DFT results

Calculations on monoclinic Al3Sc2YN6 in C2/m, monoclinic with PET-OMAD-S (machine-learned potential) yield a bulk modulus of 196 GPa.
When PbS (Fm-3m) is measured, the bulk modulus is 52.9 GPa. Calculations on B1 PbS with PBEsol yield a bulk modulus of 60 GPa.
With PBE, we obtain for rhombohedral AlGaIn2Sb4 in R3m, rhombohedral a bulk modulus of 41 GPa.
Experimentally, SnS (Pnma) has a bulk modulus of 36.6 GPa (synchrotron powder XRD under pressure). Calculations on cubic SnS in Fm-3m, cubic (with the lattice vectors of SnSe) with SevenNet-0 (machine-learned potential) yield a bulk modulus of 32 GPa.
With PBEsol, we obtain for hexagonal NbSiC2 in P6_3mc, hexagonal a bulk modulus of 201 GPa.
With GFN1-xTB (tight binding), we obtain for trigonal Sn4Ge7Si in P3m1, trigonal a bulk modulus of 61 GPa.
With PBEsol, we obtain for rhombohedral PdPtNa4 in R-3m, rhombohedral a bulk modulus of 22 GPa.
Calculations on monoclinic ZrTiCo4Si4 in C2/m, monoclinic with MACE-MPA-0 (machine-learned potential) yield a bulk modulus of 188 GPa.
With PET-OMAD-S (machine-learned potential), we obtain for monoclinic Sn2Pb6Se7Te in Pm, monoclinic a bulk modulus of 47 GPa.
With MACE-MPA-0 (machine-learned potential), we obtain for monoclinic Ta2ScLuO8 in C2, monoclinic a bulk modulus of 162 GPa.
Calculations on YPtGa in P-62m with PET-OMat-S (machine-learned potential) yield a bulk modulus of 104 GPa.
Measurements on Y2O3 (Ia-3) find a bulk modulus of 146 GPa (powder, equation of state). Calculations on Y2O3 in P-4m2 with PET-OMat-S (machine-learned potential) yield a bulk modulus of 109 GPa.
In experiments on SnTe (Fm-3m), the bulk modulus is 37.8 GPa (isotropic average of measured elastic constants). With PET-OMAD-S (machine-learned potential), we obtain for rock-salt SnTe in Fm-3m a bulk modulus of 44 GPa.
With MACE-MPA-0 (machine-learned potential), we obtain for hexagonal MoTiN2 in P-6m2, hexagonal a bulk modulus of 266 GPa.
With MACE-MPA-0 (machine-learned potential), we obtain for rhombohedral In2Sc3N5 in R-3m, rhombohedral a bulk modulus of 175 GPa.
With PET-MAD-S 1.6 (machine-learned potential), we obtain for monoclinic AlScIn2N4 in Cm, monoclinic a bulk modulus of 153 GPa.